GGA-PBEsol run on Li3Pb (Fm-3m, cubic) finished: lattice parameter a = 6.609 angstrom; vs experimental value: a = 6.687 Å (295 K, X-ray diffraction)
GGA-PBE run on Cu (copper), (111) film, ~8 Å thick, outermost Cu replaced by Pd (remark: doubtful) finished: workfunction = 5.1 eV
GGA-PBE run on ordered In0.5Al0.5N (P3m1, trigonal), (11-20)-oriented surface, 8.3-Å-thick slab finished: electron affinity (EA) = 4.3 eV
r²SCAN run on PbSi2Ge3 (Pmn21, orthorhombic) finished: density ρ = 5.488 g/cm3, average distance from each atom to its closest neighbor = 2.432 angstrom, lattice parameter a = 4.091 angstrom, b-axis lattice constant = 12.25 angstrom, lattice parameter c = 5.811 angstrom, average nearest-neighbor distance around Pb (CN = 4) = 2.671 angstrom
r²SCAN run on zinc-blende indium antimonide finished: cell volume per atom = 35 Å³/atom; vs experimental value: volume = 33.98 Å³/atom (diffraction)
GGA-PBEsol run on Si7Ge3CSn3 (Cm, monoclinic) finished: computed E_gap = 0.0 eV
SevenNet-l3i5 (machine-learned potential) run on LaYAl2O6 (R32, rhombohedral), neutral Al vacancy (V_Al), 40-atom cell, μi = μi(pure element) finished: energy of formation = 11.1 eV
r²SCAN run on HfSiC2 (P3m1, trigonal) finished: computed widest band gap in the vicinity of the Fermi level = 1.530 eV, computed energy gap between occupied and unoccupied states = 1.530 eV
GGA-PBE run on ordered In0.5Al0.5Sb (R3m, rhombohedral), Ge on the Al site (Ge_Al), on 1 of 7 sublattice sites finished: computed energy gap between occupied and unoccupied states = 0.000 eV
DFT-LDA run on CsCl-type AlFe, (110)-oriented surface, 10.1-Å-thick slab finished: total magnetic moment per atom = 0.6 μB per atom
GGA-PBEsol run on InGa2Al2P5 (Pm) finished: directional harmonic mean hole mass ⟨1/mh*⟩⁻¹ = 0.267 m_0, energy relative to the composition-weighted average of Ga3Al2P5 and In3Al2P5 in their Cm forms = 6.905 meV atom⁻¹
rVV10 run on ordered InSe0.5S0.5 (R3m, rhombohedral), sheet, 4L finished: directional harmonic mean hole mass ⟨1/mh*⟩⁻¹ = 1.978 m_0
GGA-PBEsol run on trigonal magnesium antimonide, neutral Mg vacancy (V_Mg) (7-fold site), (0001)-oriented, in-plane biaxial strain of -1.5%, supercell size 45 atoms finished: average displacement of first-nearest-neighbor atoms away from the defect site = -0.151 angstrom, max. displacement of host atoms = 0.343 angstrom
HSE06@PBE run on CsICl2 (cesium dichloroiodide) (R-3m, rhombohedral), neutral Cl vacancy (V_Cl), 32 atoms/cell finished: computed energy gap between occupied and unoccupied states = 1.895 eV, M_tot per cell = 1 Bohr magnetons, maximum local spin moment = 0.301 Bohr magnetons
MACE-MPA-0 (machine-learned potential) run on HfTe2 (hafnium ditelluride) (P-3m1, trigonal) (remark: doubtful: it includes the strain energy of another functional's geometry) finished: formation energy = -0.8 eV/atom
PET-OMat-S (machine-learned potential) run on Hf3Zr3C2N4 (Pm) finished: cell volume per atom = 12 Å³/atom